First-principles data

- WCoMo₂ (C2/m, #12): PBEsol density 12.62 g/cm³, mean distance to the nearest neighbour 2.557 Å, lattice constant a 5.335 Å, lattice constant b 8.403 Å, lattice constant c 5.353 Å, β of the conventional cell 107.7 °
- Nb3SeS5 (Cm): PBE+D3(BJ) density 5.053 g/cm³, mean distance to the nearest neighbour 2.476 Å, lattice constant a 5.750 Å, lattice constant b 9.956 Å, lattice constant c 6.241 Å, β of the conventional cell 107.7 °
- YAlSc₈N₁₀ (Cmmm, #65): PBEsol density 4.523 g/cm³, mean distance to the nearest neighbour 2.200 Å, lattice constant a 4.499 Å, lattice constant b 22.34 Å, lattice constant c 4.498 Å, mean distance from Y to its 6 nearest neighbours 2.271 Å
- Ta₂W₄C₅N (Cm, #8): r2SCAN density 15.12 g/cm³, mean distance to the nearest neighbour 2.195 Å, lattice constant a 5.901 Å, lattice constant b 5.706 Å, lattice constant c 7.783 Å, β of the conventional cell 100.9 °
- Al₅Ga₃Te₃Se₃S₂ (Pm, #6): r²SCAN+D3(BJ) density 4.074 g/cm³, mean distance to the nearest neighbour 2.451 Å, lattice constant a 6.620 Å, lattice constant b 3.827 Å, lattice constant c 16.54 Å, β of the conventional cell 90.93 °
- theta-Al₂O₃: PBEsol density 3.591 g/cm³, mean distance to the nearest neighbour 1.792 Å, lattice constant a 11.81 Å, lattice constant b 2.921 Å, lattice constant c 5.636 Å, β of the conventional cell 104.1 ° [experiment: density = 3.69 g/cm³ (θ), a = 11.86, c = 5.63 Å (powder, X-ray diffraction, on the paper's own axes)]
- In2GaAl2AsSb4 (C2): r2SCAN density 5.051 g/cm³, mean distance to the nearest neighbour 2.654 Å, lattice constant a 6.227 Å, lattice constant b 30.99 Å, lattice constant c 6.236 Å, β of the conventional cell 90.14 °
- SrPbHfTiO₆ (I-4, #82): PBEsol density 8.052 g/cm³, mean distance to the nearest neighbour 2.104 Å, lattice constant a 5.619 Å, lattice constant c 8.062 Å, mean distance from Sr to its 12 nearest neighbours 2.829 Å, mean distance from Pb to its 12 nearest neighbours 2.830 Å
- Pd₂SeO (Fmmm, #69): PBEsol density 7.821 g/cm³, mean distance to the nearest neighbour 2.195 Å, lattice constant a 6.512 Å, lattice constant b 6.566 Å, lattice constant c 12.23 Å, mean distance from O to its 4 nearest neighbours 2.161 Å
- GeSnSiN₄ (I2₁2₁2₁, #24): PBEsol density 5.547 g/cm³, mean distance to the nearest neighbour 1.804 Å, lattice constant a 6.800 Å, lattice constant b 6.941 Å, lattice constant c 6.989 Å, mean distance from Si to its 4 nearest neighbours 1.748 Å
- InGa₄Al₃Sb₆As₂ (Pm, #6): PBEsol density 5.048 g/cm³, mean distance to the nearest neighbour 2.571 Å, lattice constant a 7.430 Å, lattice constant b 4.287 Å, lattice constant c 14.22 Å, β of the conventional cell 100.2 °
- GeWO₅ (Pmma, #51): PBEsol density 6.588 g/cm³, mean distance to the nearest neighbour 1.839 Å, lattice constant a 7.391 Å, lattice constant b 3.638 Å, lattice constant c 6.308 Å, mean distance from Ge to its 7 nearest neighbours 2.247 Å